DFT results

CaMgSeS (Amm2) / MACE-MPA-0 (machine-learned potential) / mean atomic volume 24 Å3/atom
Cu$_4$SnGeS$_6$ (Cm), +2% biaxial strain in the (100) plane / PET-OMat-S (machine-learned potential) / mean atomic volume 20 Å3/atom
Mg$_2$TeSe (Pmc2$_1$) / PET-OMat-S (machine-learned potential) / mean atomic volume 31 Å3/atom
rhombohedral LaAlO3 (R-3c), -1.5% biaxial strain in the (0001) plane / r2SCAN+D3(BJ)-ATM / mean atomic volume 11 Å3/atom [experiment: unstrained LaAlO3 (R-3c): volume = 10.85 Å³/atom (diffraction)]